DFT results

Within DFT-r2SCAN, the (1 1 0) surface of B20 OsSi is found to have a work function of 5.34 eV.
Within QSGW, AgLa5Se8 [No. 82] is found to have a theoretical band gap of 2.70 eV.
NbScC2 [No. 166] was studied in DFT-r2SCAN, where its bulk modulus equals 235 GPa.
β-NbBiO4 was studied in DFT-r2SCAN, where its shear modulus equals 49 GPa and its Young's modulus equals 123 GPa.
Within DFT-r2SCAN, CrMoO4 [Cmmm] (remark: with most of the surface rearranged) is found to have an elongation of the equilibrium shape of 1.19, a flatness of the equilibrium shape of 1.26, a share of the equilibrium shape on its main form of face of 33 % and a sphericity of the equilibrium shape of 0.90.
Sb2TeCl [R-3m] was studied in DFT-HSE06, where its theoretical band gap equals 0.15 eV.
Within r²SCAN, against HSE06's band edges, As incorporated on the Se sublattice in MgCu2SiSe3S [No. 8] is found to have a defect's deepest level, from the nearer band edge of 0.73 eV and a dopant acceptor level above the valence-band top of 0.73 eV.
As measured, BiTe (P-3m1) has a formation enthalpy of -34 kJ/mol (298 K, EMF of concentration cells). Within r²SCAN+rVV10, tsumoite (BiTe) is found to have a formation energy of -0.23 eV/atom.
Within DFT-r2SCAN, Tl4ThTe4 [C2/m] is found to have a density of 7.50 g/cm³, an energy above competing phases of 5 meV/atom and a cohesive energy of 3.35 eV/atom.
Within DFT-r2SCAN, Co2DyGe2 [No. 139] is found to have a shear modulus of 74 GPa and a Young's modulus of 186 GPa.
Within HSE06+D3, In2MgTe2Se2 [No. 164] is found to have a theoretical band gap of 2.10 eV.
Within r²SCAN+rVV10, averaged at 300 K, Zn2CdO3 [No. 9] is found to have a mean hole mass of 1.68 mₑ.
The (1 0 0) surface of AlGa2AsSe3 [No. 1] was studied in DFT-r2SCAN, where its surface energy equals 0.61 J/m2.
TbRbSe2 [No. 166] was studied in r²SCAN+rVV10 (remark: 4f moments left out), where its magnetic moment equals 0.00 μB/atom.
Mn incorporated on the Sn sublattice in SnMgAsP [No. 24] was studied in r²SCAN+rVV10, against HSE06's band edges, where its defect's donor level, below the conduction-band bottom equals 1.41 eV, its defect's acceptor level, above the valence-band top equals 0.67 eV and its defect's deepest level, from the nearer band edge equals 0.67 eV.
aragonite (CaCO3) was studied in DFT-HSE06, where its theoretical band gap equals 6.26 eV.
The (2 2 1) surface of Zr3Ce5O16 [No. 21] was studied in DFT-r2SCAN, where its surface energy equals 0.98 J/m2.
Within DFT-HSE06, stannite ZnAg2SiSe4 is found to have a theoretical least direct gap of 1.51 eV and a theoretical band gap with spin-orbit coupling of 1.43 eV.
Within DFT-r2SCAN, cubic Laves phase Ni2Pu is found to have a formation energy of -0.30 eV/atom.
A neutral missing Te atom in ordered Cd0.8Zn0.2Te [No. 160] (Te-rich) was studied in r²SCAN+rVV10, where its formation energy equals 2.65 eV.
The (10-10) surface of V5Ge3B [No. 193] was studied in DFT-r2SCAN, where its surface energy equals 1.97 J/m2.
Within DFT-r2SCAN, Tl3AsSe3 [No. 160] is found to have a bulk modulus of 19 GPa.
The (0 0 1) surface of Mo4ThNa4O16 [No. 88] was studied in DFT-r2SCAN, where its surface energy equals 0.46 J/m2.
Within DFT-r2SCAN, ordered MgSe0.2S0.8 [No. 166] is found to have an electronic permittivity by r2SCAN of 5.07.